DFT results

SrMgFe(PO4)2 (P-1, no. 2)
functional: r2SCAN+U
V/N: 11.9 Å^3/atom

Ba6IrF (R-3, no. 148)
functional: DFT (r2SCAN)
V/N: 45.8 Å^3/atom

Na3U2TiN6 (C2/m)
functional: DFT (r2SCAN)
V/N: 13.5 Å^3/atom

Ta3Ru (Immm, no. 71)
functional: DFT (r2SCAN)
V/N: 16.8 Å^3/atom

Cs3Ca2H7 (I4/mmm, no. 139)
functional: DFT (r2SCAN)
V/N: 21.8 Å^3/atom

NaLiPuCl6 (P-31c, no. 163)
functional: r2SCAN+rVV10
V/N: 25.1 Å^3/atom

C15H10MnO7 (C2/c, no. 15)
functional: r2SCAN+rVV10
V/N: 9.8 Å^3/atom

Na2PbUF8 (Pmmm, no. 47)
functional: r2SCAN+U
V/N: 15.0 Å^3/atom

CoNi2Zn (P4/mmm, no. 123)
functional: DFT (r2SCAN)
V/N: 11.1 Å^3/atom

LiIr3 (Imm2, no. 44)
functional: DFT (r2SCAN)
V/N: 13.6 Å^3/atom
measured: volume = 13.57 Å³/atom (diffraction)

Sr2Rh3AgBi4 (P-4m2, no. 115)
functional: r2SCAN+rVV10
V/N: 24.6 Å^3/atom

PbCeOS2 (P4/nmm)
functional: DFT (r2SCAN)
V/N: 21.5 Å^3/atom

ScGaBr4 (C2/m, no. 12)
functional: r2SCAN+rVV10
V/N: 30.4 Å^3/atom

ScNiCuSn (F-43m)
functional: DFT (r2SCAN)
V/N: 15.5 Å^3/atom

Y3PdAl2 (P4/mmm)
functional: DFT (r2SCAN)
V/N: 22.8 Å^3/atom

Ag6CuF8 (C2/m, no. 12)
functional: r2SCAN+U
V/N: 14.2 Å^3/atom

Rb3NaCe2Te6 (C2/m, no. 12)
functional: r2SCAN+rVV10
V/N: 38.4 Å^3/atom

CePd2Al2 (P4/nmm)
functional: DFT (r2SCAN)
V/N: 19.3 Å^3/atom
measured: volume = 19.09 Å³/atom (293 K, diffraction)

PtAu5 (Cmmm, no. 65)
functional: DFT (r2SCAN)
V/N: 17.1 Å^3/atom

ZrNi8Au3 (R3m, no. 160)
functional: DFT (r2SCAN)
V/N: 12.9 Å^3/atom

Rb2U3O8(SeO3)2 (P-1, no. 2)
functional: DFT (r2SCAN)
V/N: 18.5 Å^3/atom

KTl2GaI4 (P2/m, no. 10)
functional: r2SCAN+rVV10
V/N: 40.4 Å^3/atom

Y5Ta2O12 (C2/m, no. 12)
functional: DFT (r2SCAN)
V/N: 13.4 Å^3/atom

SrTaF7 (P2_1/m, no. 11)
functional: DFT (r2SCAN)
V/N: 13.1 Å^3/atom